According to DFT-r2SCAN, S at the Cl position (S<sub>Cl</sub>) in cubic Fr<sub>2</sub>SiCl<sub>6</sub> (Fm-3m) (1 in 24) has a cell parameter a of 10.48 angstrom, an average distance from the impurity site to its closest neighbour of 2.195 angstrom and a relative change in mean atomic volume of 0.305 %.
According to DFT-r2SCAN, SnGeN2 (Ima2) has a cell parameter a of 5.660 angstrom, a b lattice parameter of 7.730 angstrom, a length of lattice vector c of 5.088 angstrom, a crystallographic density D<sub>x</sub> of 6.545 g/cm³, an avg. NN distance r<sub>NN</sub> of 1.952 angstrom and an average distance d<sub>avg</sub> from Ge to the 4 nearest atoms of 1.877 angstrom.
According to DFT-HSE06, Ni substituting for Co in a sheet of AuCoF6 (1 in 4) has a cell parameter a of 4.784 angstrom, a b lattice parameter of 5.474 angstrom, a vertical distance between the top and bottom atoms of 2.995 angstrom, an average bond length at the dopant site (2 nearest neighbors) of 1.731 angstrom and a per-atom area change ΔA/A<sub>0</sub> of -2.137 %.
According to DFT-r2SCAN, Ga at the Zn position (Ga<sub>Zn</sub>) in rhombohedral Al<sub>2</sub>ZnPd<sub>4</sub>La (R-3m) (1 in 4) has a cell parameter a of 4.271 angstrom, a length of lattice vector c of 26.79 angstrom, an average bond length at the dopant site (8 nearest neighbors) of 2.583 angstrom and a relative change in mean atomic volume of 0.336 %.
According to DFT-r2SCAN, Hg at the Ga position (Hg<sub>Ga</sub>) in orthorhombic GaMn<sub>4</sub>V<sub>3</sub> (Pmmm) (1 in 4) (remark: doubtful) has a cell parameter a of 3.086 angstrom, a b lattice parameter of 4.262 angstrom, a length of lattice vector c of 8.505 angstrom, an average bond length at the dopant site (14 nearest neighbors) of 2.854 angstrom and a relative change in mean atomic volume of 3.041 %.
According to DFT-r2SCAN, Ti substituting for Cr in Nb3Cr (Fm-3m) (1 in 8) has a cell parameter a of 6.416 angstrom, an average bond length at the dopant site (8 nearest neighbors) of 2.847 angstrom and a relative change in mean atomic volume of 1.074 %.
At the DFT-r2SCAN level, monoclinic Sc<sub>6</sub>Ge<sub>2</sub>PTe<sub>3</sub> (C2/m) shows a cell parameter a of 6.894 angstrom, a b lattice parameter of 11.94 angstrom and a length of lattice vector c of 7.055 angstrom.
According to DFT-r2SCAN, tetragonal Co<sub>5</sub>RhTi<sub>2</sub> (I4/mmm) has a cell parameter a of 5.080 angstrom and a length of lattice vector c of 7.212 angstrom.
At the r²SCAN+rVV10 level, monoclinic Sc<sub>2</sub>Ge<sub>3</sub>Te<sub>6</sub> (Cm) shows a cell parameter a of 7.056 angstrom, a b lattice parameter of 4.074 angstrom and a length of lattice vector c of 22.05 angstrom.
According to DFT-r2SCAN, Al at the Pb position (Al<sub>Pb</sub>) (site 1 of 8) in monoclinic ordered PbS<sub>0.375</sub>Se<sub>0.375</sub>Te<sub>0.25</sub> (Pm) (1 in 16) has a cell parameter a of 7.516 angstrom, a b lattice parameter of 4.391 angstrom, a length of lattice vector c of 14.45 angstrom, an average bond length at the dopant site (6 nearest neighbors) of 2.639 angstrom and a relative change in mean atomic volume of -0.702 %.
At the DFT-PBEsol level, Sn substituting for Y in Y2C3N6 (C2/m) (1 in 6) shows a cell parameter a of 14.16 angstrom, a b lattice parameter of 3.745 angstrom, a length of lattice vector c of 5.204 angstrom, an average bond length at the dopant site (7 nearest neighbors) of 2.416 angstrom and a relative change in mean atomic volume of 0.081 %.
At the DFT-r2SCAN level, Ge at the Al position (Ge<sub>Al</sub>) (next to 6 Al, 2 Pt and 6 Rh) in monoclinic Al<sub>6</sub>PtRh<sub>5</sub> (C2/m) (1 in 18) shows a cell parameter a of 4.126 angstrom, a b lattice parameter of 12.36 angstrom, a length of lattice vector c of 6.341 angstrom, an average bond length at the dopant site (14 nearest neighbors) of 2.780 angstrom and a relative change in mean atomic volume of 0.371 %.
At the DFT-r2SCAN level, HfTiPd4Al2 (P-6m2) shows a cell parameter a of 4.237 angstrom and a length of lattice vector c of 8.389 angstrom.
According to DFT-PBEsol, N at the C position (N<sub>C</sub>) (site 4 of 6) in triclinic ordered Sn<sub>1.5</sub>Si<sub>2.5</sub>GeC<sub>3</sub> (P1) (1 in 12) has a cell parameter a of 3.315 angstrom, a b lattice parameter of 6.162 angstrom, a length of lattice vector c of 11.87 angstrom, an average bond length at the dopant site (4 nearest neighbors) of 2.101 angstrom and a relative change in mean atomic volume of 0.070 %.
At the r²SCAN+D3(BJ) level, triclinic W<sub>2</sub>TaS<sub>5</sub>Se (P1) shows a cell parameter a of 9.125 angstrom, a b lattice parameter of 9.122 angstrom and a length of lattice vector c of 10.23 angstrom.
According to r²SCAN+D3(BJ), orthorhombic VOCl (Pmmn) has a cell parameter a of 3.321 angstrom, a b lattice parameter of 3.750 angstrom, a length of lattice vector c of 7.855 angstrom, a crystallographic density D<sub>x</sub> of 3.477 g/cm³, an avg. NN distance r<sub>NN</sub> of 2.097 angstrom and a mean interlayer d-spacing of 7.855 angstrom. In experiments on it, a = 3.78, b = 3.3, c = 7.91 Å (orthorhombic layered oxyhalide (FeOCl type), on the paper's own axes) and the density is 3.44 g/cm³ (FeOCl type, 293 K, pycnometry).